## beta-InSe (P63/mmc)
B3LYP results
calculated widest gap in the density of states around EF: 1.420 eV
calculated gap between the highest occupied and lowest unoccupied levels: 1.420 eV
experimental value: band gap = 1.34 eV (as the energy of the lowest free exciton, at 17 K, by optical absorption, on a single crystal)

## In2AlSb3 (I-4m2), neutral aluminum vacancy, simulation box of 30 atoms
LDA results
calculated widest gap in the density of states around EF: 0.258 eV
calculated gap between the highest occupied and lowest unoccupied levels: 0.000 eV